Calculations on L10 NiFe in P4/mmm with r2SCAN+SOC yield an average DOS within approximately ±0.2 eV of the Fermi level of 0.565 states/eV per atom, a highest spin moment of any atom of 2.846 μB and a maximum absolute local orbital moment of 0.041 μB. Experimentally, Fe0.5Ni0.5 (alloy, Fm-3m) has an ordered moment of 2.6 μB (for Fe, neutron diffraction and magnetometry).
Calculations on V5CuOs4 in P4/mmm (on the lattice of V5CuFe4) with r²SCAN (remark: doubtful: it relaxed to a cell whose proportions differ from the given one's by over 8%) yield an average DOS within approximately ±0.2 eV of the Fermi level of 1.144 states/eV per atom.
Calculations on PtSnMoS6 in P3m1 (at the lattice parameters of PtSnMoSe6) with vdW-DF-C09 yield an average DOS within approximately ±0.2 eV of the Fermi level of 0.337 states/eV per atom.
With r2SCAN+SOC, we obtain for MoOs3 in Pmmn (biaxial ε∥ = +1.5%, (100) plane) an average DOS within approximately ±0.2 eV of the Fermi level of 0.735 states/eV per atom, a strain energy per atom of 14.26 meV per atom and an average in-plane stress (tensile positive) of 10.21 GPa.
With r²SCAN, we obtain for Sc3Zn4 in I4/mmm an average DOS within approximately ±0.2 eV of the Fermi level of 0.776 states/eV per atom, a G_Hill of 50.58 GPa, a VRH Young's modulus of 124.8 GPa, an elastic stiffness coefficient c11 of 123.2 GPa, an elastic stiffness coefficient c12 of 42.27 GPa and an elastic stiffness coefficient c13 of 61.11 GPa.
Calculations on Cs2CrClBr5 in I4mm with PBEsol+SOC yield an average DOS within approximately ±0.2 eV of the Fermi level of 1.000 states/eV per atom, a highest spin moment of any atom of 2.472 μB and a maximum absolute local orbital moment of 0.026 μB.
With PBEsol+D3(BJ), we obtain for SrAu2Sn2 in P4/nmm (on the lattice of SrAu2Zn2) (remark: doubtful) an average DOS within approximately ±0.2 eV of the Fermi level of 0.375 states/eV per atom.
Calculations on Nb3CrAl2Ge2 in P3m1 with MS0 (remark: not the ground state) yield an average DOS within approximately ±0.2 eV of the Fermi level of 0.536 states/eV per atom, a spin polarization ratio near the Fermi energy of -2.73 % and a highest spin moment of any atom of 3.467 μB.
Calculations on Ta2HfS2Se4 in P3m1 (at 2 GPa) with rev-vdW-DF2 yield an average DOS within approximately ±0.2 eV of the Fermi level of 0.611 states/eV per atom.
Calculations on FeAl in R-3m with WC (remark: not the ground state) yield an average DOS within approximately ±0.2 eV of the Fermi level of 0.585 states/eV per atom, a Fermi velocity averaged over the Fermi surface of 4.291 10⁵ m/s, a spin polarization ratio near the Fermi energy of -41.63 % and a highest spin moment of any atom of 2.042 μB. Experiment gives FeAl (Pm-3m) an ordered moment of 0 μB (for Fe).
Calculations on Pt2Se3 in R-3m with HSE06 yield an average DOS within approximately ±0.2 eV of the Fermi level of 0.402 states/eV per atom.
With r²SCAN, we obtain for Cd4Pd2GaAl in P-6m2 (biaxial ε∥ = +2.4%, (0001) plane) an average DOS within approximately ±0.2 eV of the Fermi level of 0.240 states/eV per atom and an average in-plane stress (tensile positive) of 4.523 GPa.
With WC, we obtain for ZrCo2Sb2 in P-3m1 (at 1.5 GPa) an average DOS within approximately ±0.2 eV of the Fermi level of 0.787 states/eV per atom.
With r²SCAN, we obtain for Mn7Pb in Fm-3m an average DOS within approximately ±0.2 eV of the Fermi level of 0.891 states/eV per atom, a spin polarization ratio near the Fermi energy of -63.59 % and a highest spin moment of any atom of 3.935 μB.
With rVV10, we obtain for Al3NAs2 in P-3m1 an average DOS within approximately ±0.2 eV of the Fermi level of 0.295 states/eV per atom.
Calculations on Ge2TiSe2Te2 in C2/m with rev-vdW-DF2 (remark: doubtful: the cell's symmetry or starting geometry may have kept it from a lower structure) yield an average DOS within approximately ±0.2 eV of the Fermi level of 0.307 states/eV per atom.